DFT results

Task: estimate the EAM (force field) result for tetragonal intermetallic Al₂Cu (I4/mmm, No. 139).
Answer: V/N 13.4 Å^3/atom
When Al2Cu (I4/mcm) is measured, the volume is 14.96 Å³/atom (diffraction).

Task: estimate the GGA-PBE result for trigonal cadmium manganese selenide (CdMn₃Se₄) (P3m1, No. 156) (+2.4% biaxial strain in the (0001) plane).
Answer: V/N 27.5 Å^3/atom

Task: estimate the MACE-MPA-0 (machine-learned potential) result for rhombohedral AlBSb₂ (R3m, No. 160).
Answer: V/N 23.9 Å^3/atom

Task: estimate the GGA-PBE result for Ga5AlAs6 (Cm) (-1% biaxial strain in the (001) plane).
Answer: V/N 23.6 Å^3/atom

Q: What does r2SCAN+rVV10 give for indium antimonide (-0.5% uniaxial strain along [111])?
A: The V/N is 34.7 Å^3/atom.
When unstrained InSb (F-43m) is measured, the volume is 33.85 Å³/atom (diffraction).

Task: estimate the MACE-MPA-0 (machine-learned potential) result for tetragonal yttrium tantalate (P4̄m2, No. 115).
Answer: V/N 11.7 Å^3/atom
As measured, YTaO4 (P2/c) has a volume of 12.25 Å³/atom (diffraction).

Task: estimate the SevenNet-0 (machine-learned potential) result for monoclinic copper germanium sulfide.
Answer: V/N 18.8 Å^3/atom

Q: What does CHGNet 0.3.0 (machine-learned potential) give for rhombohedral calcium tin oxide (CaSn₄O₈) (R3̄m, No. 166)?
A: The V/N is 16.7 Å^3/atom.